First-principles data

PET-MAD-S 1.6 (machine-learned potential) predicts that CaScTaPt2 (I-4m2) (remark: without LO-TO splitting) has a highest Γ-point phonon frequency of 281 cm^-1.
PET-OMAD-S (machine-learned potential) gives Ba2ZnWO6 (Fm-3m) (remark: without LO-TO splitting) a highest Γ-point phonon frequency of 803 cm^-1. Experimentally, Ba2ZnWO6 (Fm-3m) has a highest zone-centre phonon of 822 cm⁻¹ (powder, Raman).
LDA predicts that ScS (P63/mmc) (remark: without LO-TO splitting) has a highest Γ-point phonon frequency of 326 cm^-1.
rVV10 predicts that Mo2S2SeTe (Cm) (ε_biax = +2% in the (100) plane) (remark: without LO-TO splitting) has a highest Γ-point phonon frequency of 393 cm^-1.
PET-OMat-S (machine-learned potential) gives AgZn2 (P-3m1) (remark: without LO-TO splitting) a highest Γ-point phonon frequency of 174 cm^-1.
r2SCAN predicts that CdZnIn4O8 (R3m) (ε_biax = +1.6% in the (0001) plane) (remark: without LO-TO splitting) has a highest Γ-point phonon frequency of 617 cm^-1.
PET-OMat-S (machine-learned potential) gives Rb2PdOSe (Imm2) (sheared by +5.4% between the [010] and [001] axes) (remark: without LO-TO splitting) a highest Γ-point phonon frequency of 389 cm^-1.
PET-OMAD-S+D3(BJ) (machine-learned potential) predicts that HfZrSnS6 (R3) (remark: without LO-TO splitting) has a highest Γ-point phonon frequency of 332 cm^-1.
Stillinger-Weber (force field) gives Cd3Zn3S2Se4 (P3m1) (remark: without LO-TO splitting) a highest Γ-point phonon frequency of 419 cm^-1.
SevenNet-0 (machine-learned potential) gives YGaO2Se (P4mm) (remark: without LO-TO splitting) a highest Γ-point phonon frequency of 488 cm^-1.
PBEsol predicts that Al2In2PAsSb2 (Cm) (remark: without LO-TO splitting) has a highest Γ-point phonon frequency of 348 cm^-1.
PBEsol gives HfZr2TiO8 (P-42m) (ε_biax = -0.5% in the (100) plane) (remark: without LO-TO splitting) a highest Γ-point phonon frequency of 731 cm^-1.
r2SCAN predicts that VCuNi (P-6m2) (remark: without LO-TO splitting) has a highest Γ-point phonon frequency of 281 cm^-1.
PET-OMat-S (machine-learned potential) gives Sc2SnTe4 (Cmmm) (remark: without LO-TO splitting) a highest Γ-point phonon frequency of 208 cm^-1.
MACE-MPA-0 (machine-learned potential) gives VPd (Pmma) (-0.75% uniaxial deformation along [100]) (remark: without LO-TO splitting) a highest Γ-point phonon frequency of 204 cm^-1.
PET-OMat-S (machine-learned potential) gives AuSn2 (Pnnm) (ε_biax = +4.5% in the (010) plane) (remark: doubtful: it relaxed to a cell whose proportions differ from the given one's by over 8%; without LO-TO splitting) a highest Γ-point phonon frequency of 138 cm^-1.
r2SCAN predicts that Na2PbSnCl6 (R3) (remark: without LO-TO splitting) has a highest Γ-point phonon frequency of 232 cm^-1.
r2SCAN gives ordered Al0.25Ga0.75O (C2) (remark: without LO-TO splitting) a highest Γ-point phonon frequency of 697 cm^-1.
PBEsol predicts that ScZnPO (P4/nmm) (remark: without LO-TO splitting) has a highest Γ-point phonon frequency of 540 cm^-1.
PBEsol gives Cd5Se3Te2 (Imm2) (on the lattice of Hg5Se3Te2) (remark: without LO-TO splitting) a highest Γ-point phonon frequency of 183 cm^-1.
r2SCAN predicts that stannite Cu2ZnGeS4 (I-42m) ((001) plane strained biaxially by -1.5%, remaining dimensions unchanged) (remark: without LO-TO splitting) has a highest Γ-point phonon frequency of 390 cm^-1.
PBEsol predicts that BiSbO3 (Pna21) (uniaxial strain ∥ [100]: +3%, transverse dimensions constant) (remark: without LO-TO splitting) has a highest Γ-point phonon frequency of 629 cm^-1.
r²SCAN+rVV10 gives PdTeSe (P21/c) (+0.8% uniaxial deformation along [010]) (remark: without LO-TO splitting) a highest Γ-point phonon frequency of 224 cm^-1.
GFN1-xTB (tight binding) predicts that beta-W (ε_biax = -2.4% in the (110) plane) (remark: without LO-TO splitting) has a highest Γ-point phonon frequency of 459 cm^-1.
PET-OMat-S (machine-learned potential) predicts that Sc2ZrGaC (P4/mmm) (in the unit cell of Sc2TiGaC) (remark: without LO-TO splitting) has a highest Γ-point phonon frequency of 768 cm^-1.
Stillinger-Weber (force field) predicts that Cd3Hg2S4Te (Imm2) (at 1 GPa) (remark: without LO-TO splitting) has a highest Γ-point phonon frequency of 379 cm^-1.
PET-OMAD-S (machine-learned potential) predicts that CaAgI5Br (P1) (remark: without LO-TO splitting) has a highest Γ-point phonon frequency of 188 cm^-1.
PBEsol predicts that La2PtGe3 (Imm2) (in the unit cell of La2PtSi3) (remark: without LO-TO splitting) has a highest Γ-point phonon frequency of 282 cm^-1.
PBEsol predicts that CsCdYF6 (P312) (in the unit cell of RbCdYF6) (remark: without LO-TO splitting) has a highest Γ-point phonon frequency of 458 cm^-1.
PBEsol gives L12 CrNi3 (remark: without LO-TO splitting) a highest Γ-point phonon frequency of 288 cm^-1.
PBEsol gives Mg2PbSiSb4 (I-4) (ε_biax = -1.6% in the (001) plane) (remark: without LO-TO splitting) a highest Γ-point phonon frequency of 327 cm^-1.
r2SCAN gives Cs3Au3P2 (R-3m) (+2.25% uniaxial strain along [11-20]) (remark: without LO-TO splitting) a highest Γ-point phonon frequency of 306 cm^-1.